DFT results

## PbSO3 (P21/m)
DFT-r2SCAN results
V/N: 14.7 Å^3/atom
experimental value: volume 14.77 Å³/atom (diffraction)

## triclinic Mg4Sn3GeAs8 (P1, No. 1)
DFT-PBEsol results
V/N: 26.8 Å^3/atom

## C4H12Br4FeP (F-43m), at 1.5 GPa
rVV10 results
hole eff. mass (directional harmonic avg.): 0.886 m_e
maximum local spin moment: 3.648 Bohr magnetons

## orthorhombic Ge2TiSiO8 (Pmmm, No. 47)
DFT-HSE06 results
theoretical minimum vertical band gap: 2.988 eV

## tetragonal Ta3Ir4Co (P4/mmm, No. 123)
DFT-r2SCAN results
magnetization M: 0.36 Bohr magnetons per atom

## tetragonal Ca3GeO5 (I4/mcm, No. 140)
SevenNet-0 (machine-learned potential) results
G_VRH: 44.66 GPa
Young's modulus E in the Hill approximation: 114.9 GPa
single-crystal elastic constant C11: 143.1 GPa
single-crystal elastic constant C12: 49.00 GPa
single-crystal elastic constant C13: 68.44 GPa
single-crystal elastic constant C33: 153.6 GPa

## orthorhombic Ta7Nb (Pmmm, No. 47)
DFT-PBEsol results
mean density of states in a window of roughly ±0.2 eV centred on E_F: 1.363 states/eV per atom

## hexagonal cobalt monogermanide (P6/mmm, No. 191)
DFT-PBEsol results
V/N: 13.4 Å^3/atom

## rhombohedral Cs2Rb2HgSb2 (R-3m, No. 166), +1% biaxial strain in the (0001) plane
DFT-HSE06 results
V/N: 54.4 Å^3/atom

## NaZrPO5 (C2/c), +3.6% biaxial strain in the (001) plane
mBJ results
median optical transition energy E_med: 11.48 eV

## Ti6Y2N (P-3m1), at 4.5 GPa
DFT (LDA) results
mean density of states in a window of roughly ±0.2 eV centred on E_F: 1.169 states/eV per atom

## orthorhombic elemental nitrogen (C222_1, No. 20), at 0.5 GPa
r2SCAN+D4 results
E_onset (α = 10 μm⁻¹): 8.846 eV
power reflection coefficient at 589 nm: 2.930 %
refractive index at a wavelength of 589 nm: 1.413
optical extinction coefficient at a wavelength of 589 nm: 0.000
refractive index at a wavelength of 193 nm: 1.548
optical extinction coefficient at a wavelength of 193 nm: 0.000
experimental value: N2 (solid) at ambient pressure: refractive index 1.22 (4 K)

## trigonal W4Se5Te3 (P3m1, No. 156), +1% biaxial strain in the (0001) plane
PET-OMat-S+D3(BJ) (machine-learned potential) results
V/N: 21.9 Å^3/atom

## rhombohedral Hg5Zn2Se3Te4 (R3m, No. 160), on the lattice of Cd5Zn2Se3Te4
DFT-r2SCAN results
⟨d_NN⟩: 2.659 Å
⟨d_NN⟩ (Hg site, 4-fold coordination): 2.737 Å

## orthorhombic Rb4ZrTiAs4 (I222, No. 23), on the lattice of Rb4ZrTiSb4
DFT-r2SCAN results
G_VRH: 5.85 GPa
Young's modulus E in the Hill approximation: 12.74 GPa
Poisson's ratio (Voigt–Reuss–Hill average): 0.088
longitudinal sound velocity v_l (polycrystalline): 2.061 km s⁻¹
transverse elastic wave velocity in the polycrystal: 1.386 km s⁻¹

## monoclinic YAgTe2 (C2/m, No. 12)
PET-OMAD-S (machine-learned potential) results
incompressibility: 33 GPa

## hexagonal cadmium(II) selenide, +2.25% shear strain between [11-20] and [0001]
PBE0-1/3 results
theoretical minimum vertical band gap: 2.691 eV
experimental value: unstrained CdSe (P63mc): band gap 1.74 eV (300 K)

## Co5Al6 (Immm)
DFT-PBEsol results
mean density of states in a window of roughly ±0.4 eV centred on E_F: 0.461 states/eV per atom
G_VRH: 107.5 GPa
Young's modulus E in the Hill approximation: 266.6 GPa
Poisson's ratio (Voigt–Reuss–Hill average): 0.240
longitudinal sound velocity v_l (polycrystalline): 7.429 km s⁻¹
transverse elastic wave velocity in the polycrystal: 4.345 km s⁻¹

## orthorhombic Y3InS6 (Cmc2_1, No. 36), -0.75% uniaxial strain along [100]
DFT-r2SCAN results
remark: doubtful
hole eff. mass (directional harmonic avg.): 0.665 m_e

## rhombohedral CoNi4 (R-3m, No. 166), +2.4% uniaxial strain along [0001], other dimensions held
r2SCAN-L results
mean density of states in a window of roughly ±0.2 eV centred on E_F: 1.226 states/eV per atom
electron spin polarization in an energy window around E_F: -74.64 %
maximum local spin moment: 1.759 Bohr magnetons

## tetragonal carbon diselenide (P4_2/mnm, No. 136), at 2 GPa
DFT-HSE06 results
theoretical band gap: 2.18 eV

## rhombohedral SbInF6 (R-3, No. 148), -2.25% biaxial strain in the (0001) plane
DFT-HSE06 results
remark: doubtful: it relaxed to a cell whose proportions differ from the given one's by over 8%
conduction-band effective mass: 0.56 m_e

## rhombohedral Ag3CuSe2 (R32, No. 155)
DFT-HSE06 results
remark: doubtful: it includes the strain energy of another functional's geometry
heat of formation: -0.18 eV atom⁻¹

## monoclinic Mg4S2I3Br (Cm, No. 8)
rVV10 results
remark: doubtful
conduction-band effective mass: 0.41 m_e

## rhombohedral Au3NbSeTe3 (R3m, No. 160)
vdW-DF3-opt2 results
hole eff. mass (directional harmonic avg.): 0.264 m_e

## BaF2 (P4/nmm), -1.5% uniaxial strain along [110]
DFT-r2SCAN results
V/N: 18.0 Å^3/atom
experimental value: unstrained BaF2 (Fm-3m): volume 19.86 Å³/atom (diffraction)

## monoclinic C4H11NO2 (P2_1/c, No. 14)
r2SCAN-L results
theoretical band gap: 5.39 eV

## orthorhombic Si2CN4 (Aea2, No. 41)
DFT-HSE06 results
conduction-band effective mass: 0.93 m_e

## trigonal Ta2WMoCo8 (P3m1, No. 156)
DFT-PBEsol results
transverse elastic wave velocity in the polycrystal: 3.127 km s⁻¹
Debye temperature from elastic wave velocities: 456.0 K

## cubic cadmium monoxide (Fm-3m, No. 225)
WC results
mean density of states in a window of roughly ±0.2 eV centred on E_F: 0.236 states/eV per atom
average v_F: 2.339 10⁵ m/s

## hexagonal Ti4PbSn (P-6m2, No. 187)
DFT-PBEsol results
power reflection coefficient at 589 nm: 53.45 %
refractive index at a wavelength of 589 nm: 3.119
optical extinction coefficient at a wavelength of 589 nm: 3.136
optical extinction coefficient at a wavelength of 193 nm: 2.933

## tetragonal Ti3Ni5Al2 (P4/mmm, No. 123)
SevenNet-0 (machine-learned potential) results
incompressibility: 153 GPa